CdGeBr6, freestanding sheet | DFT-LDA | ionization energy: 6.83 eV
Mn3Sr2F10 (space group C2/m, #12) | PBE+U | magnetic moment: 0.00 μB per atom
trigonal tellurium (space group P3121, #152), +1% equibiaxial strain in (0001) | DFT-LDA | lowest optical phonon frequency at Γ (imaginary shown as negative): 80.80 cm⁻¹
CsBa2PI2 (space group P-6m2), +2.25% shear strain between [0001] and [11-20] | MACE-MPA-0 (machine-learned potential) (remark: without LO-TO splitting) | highest Γ-point phonon frequency: 203 cm⁻¹
TlCaCl3 (thallium calcium chloride) (space group Pm-3m, #221) | r2SCAN meta-GGA (remark: without LO-TO splitting) | highest Γ-point phonon frequency: 300 cm⁻¹
HfTaB2 (space group P4/mmm), on the lattice of HfTaC2 | DFT (PBEsol) (remark: without LO-TO splitting) | highest Γ-point phonon frequency: 723 cm⁻¹
ZnMg2O3 (space group P-3m1, #164), -1% axial strain in the [0001] direction | PBEsol+D3(BJ) | static dielectric constant κ: 12.9
Re2WS6, freestanding sheet | HSE06@PBE | conduction band minimum below the vacuum level: 4.09 eV
GaInO3 (space group P63/mmc, #194), +1.6% equibiaxial strain in (0001) | r2SCAN meta-GGA | directionally averaged hole effective mass (harmonic mean): 1.547 m₀ | E_strained − E_unstrained: 5.631 meV/atom | average in-plane stress (σxx + σyy)/2 (tensile > 0): 4.742 GPa
L12 Zn3Mn (space group Pm-3m, #221) | DFT (PBE) (remark: not the ground state) | θD from elastic constants: 343.6 K
Zn2SeTe (space group P3m1) | PET-MAD-S 1.6 (machine-learned potential) | bulk modulus K: 53 GPa
wurtzite cadmium telluride (space group P63mc, #186), +1% axial strain in the [1-100] direction | SCAN | directionally averaged hole effective mass (harmonic mean): 0.215 m₀ [experiment: unstrained CdTe (F-43m): hole mass 0.72 mₑ (of the heavy hole)]